According to GGA-PBEsol, MgGeO$_{2}$(001) (Pnma) (10.1 Å thick) has an electron affinity of 3.7 eV. At the GGA-PBEsol level, tetragonal perovskite strontium hafnate(100) (8.6 Å thick) shows an electron affinity of 2.3 eV. At the HSE06@PBE level, tetragonal hafnium oxide(100) (5.3 Å thick) shows a calculated smallest direct gap of 4.258 eV. Measurements on bulk HfO2 (monoclinic, P21/c) find a smallest direct gap of 5.61 eV (powder, 300 K, diffuse reflectance). According to PET-OMat-S (machine-learned potential), Zr$_{2}$TaC$_{3}$ (I4/mmm) has a volume of 12 Å³/atom. At the LDA (VWN) level, AuZr$_{2}$(001) (I4/mmm) (22.8 Å thick) shows a density of states within about 0.2 eV of the Fermi level of 0.893 states/eV per atom. At the rev-vdW-DF2 level, a nanosheet of PbHgTe$_{2}$ (P3m1) (1 ML) shows a hole mass (harmonic mean over directions) of 0.093 m_e. At the PET-OMAD-S (machine-learned potential) level, the (010) surface of Nb6AsP5 (Imm2) (10.1 Å film) shows a surface energy of 2.9 J/m2. At the WC level, bismuth antimonide(11-20) (R3m) (4.4 Å thick) (remark: doubtful: it includes the strain energy of another functional's geometry) shows a surface energy of 0.3 J/m2.